Computed values

## Zr₅Sn₄ [P6₃/mcm, no. 193]
DFT-r2SCAN results
mass per unit volume: 7.691 g/cc
mean distance to the closest neighbouring atom: 2.923 Å
lattice parameter a: 8.829 Å
c lattice constant: 5.955 Å
mean radius of the first coordination shell around the tin site: 3.044 Å
experimental value: a = 8.765 Å (hexagonal Ti5Ga4-like filled Mn5Si3 type (Ti5Si4 type in paper), powder XRD)

## ZrTiSe4 [P2/m]
rev-vdW-DF2 results
average DOS within approximately ±0.2 eV of the Fermi level: 0.226 states/eV per atom